| Crystal | Space group | System | experiment | Theory | Remark | Result |
|---|---|---|---|---|---|---|
| A15 Nb₃Sn | Pm3̄n, cubic | on the r2SCAN structure | NbSn0.3333 (alloy, Pm-3n): formation enthalpy = -21.59 kJ/mol (298 K, Knudsen effusion mass spectrometry at high temperature) | RPA | from white Sn | formation energy -0.27 eV atom⁻¹ |
| B1 SeSr | - | - | zone-centre LO phonon = 201 cm⁻¹ | LDA | - | highest phonon frequency as q → 0 including the nonanalytic term 204 cm-1; wavenumber of the LO mode at the zone centre 204 cm-1 |